DFT results

Fe-Co compound Fe5Co (Cmmm, No. 65), (010) facet, 6.0 Å thick film | GGA-PBEsol (remark: doubtful) | density of states within about 0.2 eV of the Fermi energy: 0.921 states/eV per atom
HfSiO4 (I41/amd, No. 141) | GGA-PBEsol | enthalpy of formation: -3.2 eV atom⁻¹ [observed: formation enthalpy = -2050 kJ/mol, or -3.542 eV/atom (powder, 298 K, drop solution calorimetry)]